First-principles data

MgO2 in Pnnm, no. 58 by r2SCAN meta-GGA => K0 141 GPa
Ta2CSe2 in P-3m1 by r²SCAN+D4 => rigidity modulus 48 GPa, E 115 GPa
SrTa2Nb2O6 in P4/mmm, no. 123 by r2SCAN meta-GGA => calculated density 8.68 g/cm^3, energy above the convex hull of competing phases 37 meV atom⁻¹, atomization energy per atom 6.99 eV/atom, density of states at the Fermi level 0.17 per eV per atom
SiO2 in P21, no. 4 by HSE06 hybrid DFT => theoretical smallest direct band-gap energy Eg,dir 1.65 eV [measured: SiO2 (P42/mnm): optical gap = 8.75 eV (single crystal, 290 K, optical absorption threshold)]
SrY3Te4 in R-3m by r²SCAN+rVV10 => calculated density 5.85 g/cm^3, energy above the convex hull of competing phases 35 meV atom⁻¹, atomization energy per atom 4.76 eV/atom, density of states at the Fermi level 0.49 per eV per atom
KNbMo2Si6N12 in P-62m, no. 189 by r2SCAN meta-GGA => net magnetic moment μ 0.0 μ_B/atom
KBa3Hg2Sb2O12 in Pn-3m, no. 224 by r²SCAN+rVV10 => V/N 14 Å3/atom
Rb2Li2Mg3H3F7 in Immm, no. 71 by r²SCAN+rVV10 => rigidity modulus 44 GPa, E 106 GPa
CuAmO2 in P63/mmc, (21-30) surface by r²SCAN+U => specific surface energy 0.8 J m-2
Pb4Sn2TaAsO13 in Pc, no. 7 by r2SCAN meta-GGA => formation energy from the elements -1.8 eV/atom
ordered Ba2In0.125Ga0.875NbO6 in Fm-3m, no. 225 by r2SCAN meta-GGA => K0 167 GPa
Tl2Si2O5 in Fm-3m by r2SCAN meta-GGA => theoretical VBM–CBM gap 3.4 eV
Rh3Sn2Si in P-62m, no. 189, (11-21) face by r2SCAN meta-GGA => specific surface energy 1.5 J m-2
Pt2Mo-type MoNi2 in Immm, no. 71 by OFR2 => calculated density 9.90 g/cm^3, density of states at the Fermi level 0.72 per eV per atom
NaSrCa2Nb4O12 in Pm, no. 6 by r2SCAN meta-GGA => difference in %R between polarizations (λ = 633 nm) 22 points, mean imaginary relative permittivity ε″ due to interband transitions in the 800–2500 nm range 1.0, spectrally averaged (700–1350 nm) volume-normalised absorption of a small nanosphere in water 44.4 μm² per μm³, spectrally averaged (400–700 nm) volume-normalised absorption of a small nanosphere in water 4.5 μm² per μm³
Be4O3(SeO4) in P1, no. 1 by HSE06 hybrid DFT => theoretical smallest direct band-gap energy Eg,dir 5.70 eV, theoretical band gap in the presence of spin-orbit coupling 5.70 eV
WSe2 in P-6m2, no. 187, carriers: electrons by a thermal average over PBEsol's bands (fitted to HSE06's, with spin-orbit coupling) => conduction-band conductivity mass m*σ based on HSE06 band energies 0.410 m_e
TlCu3In6SiTe13 in P1, no. 1, (100) face by r²SCAN+rVV10 (remark: may be polar) => specific surface energy 0.5 J m-2
NaNiGa2Al4 in P4/mmm, no. 123 by r2SCAN meta-GGA => theoretical VBM–CBM gap 0.0 eV
Sr2OCl2 in Ibam, no. 72 by r2SCAN meta-GGA => V/N 25 Å3/atom
Pb4Lu2O7 in Iba2, no. 45 by r2SCAN meta-GGA => calculated density 8.83 g/cm^3, energy above the convex hull of competing phases 47 meV atom⁻¹, atomization energy per atom 5.27 eV/atom
TlLaO3 in Pnma by r2SCAN meta-GGA => formation energy from the elements -2.2 eV/atom
Mn2Co in I4/mmm by r2SCAN meta-GGA => net magnetic moment μ 0.0 μ_B/atom
BaPbGe in Pnma, no. 62 by HSE06 hybrid DFT => theoretical VBM–CBM gap 0.4 eV
ordered NaMg0.5Cd0.5P in P3m1, no. 156 by r2SCAN meta-GGA => formation energy from the elements -0.5 eV/atom
TlPbF3 in Pnma, no. 62, carriers: both by HSE06 hybrid DFT => valence-band Nv*K* at the HSE06 level 1.0, assured hole complexity factor calculated with the HSE06 hybrid functional 1.0, smallest HSE06-calculated vertical energy distance from the hole band to the next band near the VB edge 0.72 eV, larger of the conduction- and valence-band DOS effective masses from HSE06 1.14 m_e
ZrH3 in R3m, no. 160 by r2SCAN meta-GGA => calculated density 4.92 g/cm^3, energy above the convex hull of competing phases 140 meV atom⁻¹, atomization energy per atom 3.50 eV/atom, density of states at the Fermi level 0.29 per eV per atom
ZnPdO3 in R3c, no. 161, (11-20) face by r²SCAN+rVV10 => specific surface energy 2.0 J m-2
ZnSe2O5 in Pbcn, (111) surface by r²SCAN+rVV10 (remark: perhaps lowered by a distortion) => specific surface energy 0.5 J m-2
Zn2CoO3 in Imm2 by r2SCAN meta-GGA => rigidity modulus 39 GPa, E 107 GPa
ZnAl2SiN4 in I-4, no. 82 by r2SCAN meta-GGA => V/N 10 Å3/atom
Na2CaPd2 in Pnma, no. 62 by r2SCAN meta-GGA => K0 31 GPa